Simulation summary

compound, symmetry, system, method, result, experimental value
hafnium digermanide, "Cmcm, No. 63", -, DFT-r2SCAN, magnetic moment per atom 0.00 Bohr magnetons per atom, -
Y2GaTaO7, Imma, "ion: Mn4+, site: Ga", "r²SCAN+U, scaled to measurement", r2SCAN+U ²E → ⁴A₂ transition energy of Mn⁴⁺ 1.85 eV, -
InTiSBr₅, "P1̄, No. 2", -, r²SCAN+rVV10, ρ 4.33 g/cm3; formation energy ΔE_cp relative to the most competing phases 19 meV atom⁻¹; cohesive energy 3.44 eV per atom, -
K₃BiO₄, "P2/c, No. 13", -, DFT-HSE06, calculated minimum direct band gap 2.72 eV, -
La₅Si₃N₉, "Cmce, No. 64", -, DFT-HSE06, calculated band gap 2.92 eV, -
β-GaSe, P63/mmc, (0001) surface, r²SCAN+rVV10, ionization energy 5.73 eV, GaSe (P-6m2): ionisation energy = 5.4 eV (ultraviolet photoemission in ultrahigh vacuum)
ReP₂, "Pnnm, No. 58", -, DFT-r2SCAN, V/N 15.2 Å^3/atom, -
CsRu₂P₂, "I4/mmm, No. 139", -, DFT-PBE, formation enthalpy -0.64 eV per atom, -